compound	symmetry	system	lab value	functional	result
CuBiO2	P63/mmc, No. 194	-	-	N12-SX	calculated smallest direct gap 2.889 eV
CdZnTe2	P-4m2, No. 115	uniaxial strain ε = +1% along [110]	-	DFT-LDA	calculated smallest direct gap 0.537 eV
SrAuO2	C2/m, No. 12	-1.5% uniaxial deformation along [010], cell otherwise fixed	-	WC	calculated smallest direct gap 1.549 eV
C11H7N	P21	-	-	r2SCAN+D3(BJ)-ATM	calculated smallest direct gap 2.839 eV
Cd2GeO4	I-42d	-	-	DFT (r2SCAN)	calculated smallest direct gap 1.601 eV
BaSrAl2F10	C2, No. 5	-	-	DFT-LDA	calculated smallest direct gap 6.557 eV
CuGaSnSe4	Imma	-	-	hybrid DFT (HSE06)	calculated smallest direct gap 0.964 eV
fcc argon	Fm-3m, No. 225	-	band gap 14.2 eV (exciton series limit in absorption and reflection)	rSCAN	calculated smallest direct gap 9.481 eV
SnCd3SeTe3	Amm2, No. 38	+4.5% shear deformation between [100] and [010]	-	hybrid DFT (HSE06)	calculated smallest direct gap 1.390 eV; energy relative to the unstrained cell 2.267 meV/atom; shear stress 0.485 GPa
wurtzite CdS	P63mc	+1.5% shear strain between [0001] and [11-20]	unstrained CdS (P63mc): band gap 2.42 eV	DFT-LDA	calculated smallest direct gap 1.226 eV
BaLuTe2H	P4/mmm, No. 123	lattice parameters set to BaLuTe2F values	-	hybrid DFT (HSE06)	calculated smallest direct gap 1.611 eV; shear modulus (Hill average) 25.25 GPa; Young's modulus (Hill average) 61.85 GPa; elastic constant C33 74.47 GPa; elastic constant C44 16.48 GPa; Poisson's ratio (Hill average) 0.224
C4H10N4O2	P-1, No. 2	4 GPa	-	RS-DDH	calculated smallest direct gap 8.192 eV
Y4Hf3Zr3O18	Cm	-	-	r2SCAN0	calculated smallest direct gap 5.603 eV
Ga2B3N5	Cm, No. 8	biaxial ε_∥ = -0.75%, (010) plane	-	hybrid DFT (HSE06)	calculated smallest direct gap 5.186 eV; energy relative to the unstrained cell 2.403 meV/atom; mean in-plane stress, positive in tension -5.866 GPa
YScAl4N6	Pm, No. 6	-	-	HSEsol	calculated smallest direct gap 2.380 eV
C4H9PO4Se	Pc, No. 7	-	-	evGW@r2SCAN	calculated smallest direct gap 7.552 eV
scandium tantalate	Cmmm, No. 65	uniaxial strain ε = +1% along [010]	-	B3LYP	calculated smallest direct gap 4.138 eV
LiYTi2O6	R3, No. 146	lattice parameters set to LiScTi2O6 values	-	hybrid DFT (HSE06)	calculated smallest direct gap 4.949 eV
CdZn6Se7	R3m, No. 160	-	-	hybrid DFT (HSE06)	calculated smallest direct gap 1.909 eV; hole mass (harmonic mean over directions) 0.449 m_e
AgRbK2Cl4	P2/m, No. 10	-	-	DD-RSH-CAM	calculated smallest direct gap 6.973 eV; median energy of the optical transitions 14.27 eV
MgBi2O4	C2/m	at 6 GPa	-	DFT (r2SCAN)	calculated smallest direct gap 2.607 eV
C12H28NiP2Se4	P21/c, No. 14	-	-	r2SCAN-L	calculated smallest direct gap 1.106 eV
BaTiS4	C2/c, No. 15	biaxial ε_∥ = +2%, (100) plane	-	DFT-LDA	calculated smallest direct gap 1.352 eV
PbSi4O9	C2, No. 5	-	-	DFT (PBEsol)	calculated smallest direct gap 3.602 eV
Cs2CdSnTeSe3	Cm, No. 8	-	-	PBE0	calculated smallest direct gap 3.155 eV
AsOF	Pnma	-	-	vdW-DF3-opt2	calculated smallest direct gap 4.171 eV
SrInGaO4	Imma	on the lattice of BaInGaO4	-	evGW0@r2SCAN	calculated smallest direct gap 3.226 eV
Li2MoS4	I-42m, No. 121	-	-	vdW-DF2	calculated smallest direct gap 1.538 eV
Ca4SnGeS6	C2/m, No. 12	-	-	DD-r2SCANH	calculated smallest direct gap 2.325 eV
Al2PAs	Pmn21	-2.4% uniaxial strain along [010]	-	DD-r2SCANH	calculated smallest direct gap 2.377 eV
LaYGeN2O2	P3m1, No. 156	-	-	DFT (r2SCAN)	calculated smallest direct gap 2.029 eV
Pb3CdS4	R-3m	-	-	PBE0	calculated smallest direct gap 1.625 eV